DFT results

| compound | symmetry | system | theory | remark | top zone-centre optical mode [1/cm] | experiment |
|---|---|---|---|---|---|---|
| LuCu2Li | Fm-3m, No. 225 | - | PBEsol | without LO-TO splitting | 341 | - |
| GaI3O9 | P63, No. 173 | at the lattice parameters of AlI3O9 | PBEsol | without LO-TO splitting | 788 | - |
| BYNO (Ba2YNbO6) | Fm-3m, No. 225 | - | r2SCAN | without LO-TO splitting | 808 | highest zone-centre phonon = 806 cm⁻¹ (powder, Raman) |
| Si2C3 | I-4m2, No. 119 | uniaxial ε_[001] = +2.4%, ε⊥ = 0 | PBEsol | without LO-TO splitting | 988 | - |